Simulation summary

CaAg2GeF8 (P2/m) / r2SCAN meta-GGA (remark: has imaginary modes) / maximum imaginary frequency in the phonon spectrum (given as negative): -88 cm⁻¹ / highest phonon frequency ω_max: 665 cm⁻¹ / highest zone-center longitudinal optical phonon frequency: 665 cm⁻¹
γ-BaAlF5 / r2SCAN meta-GGA / E_f: -4.06 eV/atom
In2Se3 (R-3c) / r2SCAN+rVV10 (remark: without LO-TO splitting) / highest optical phonon frequency at Γ: 216 cm⁻¹ [experimental value: In2Se3 (3-layer polytype, R3m): highest zone-centre phonon 250 cm⁻¹ (295 K, micro-Raman)]
Ag3In(AsO4)2 (C2/m) / r2SCAN meta-GGA (remark: has imaginary modes) / maximum imaginary frequency in the phonon spectrum (given as negative): -55 cm⁻¹ / highest phonon frequency ω_max: 874 cm⁻¹ / highest zone-center longitudinal optical phonon frequency: 874 cm⁻¹